Simulation summary

NbRuP (niobium ruthenium phosphide) in Pnma
functional: DFT (r2SCAN)
G: 125 GPa
elastic modulus: 324 GPa

CaNb2O6 (calcium niobium oxide) in Pbcn
functional: a hybrid's calculation of manganese's light (HSE06 ΔSCF on r2SCAN+U's structure, scaled to measurement)
Mn²⁺ photoluminescence (PL) energy: 1.98 eV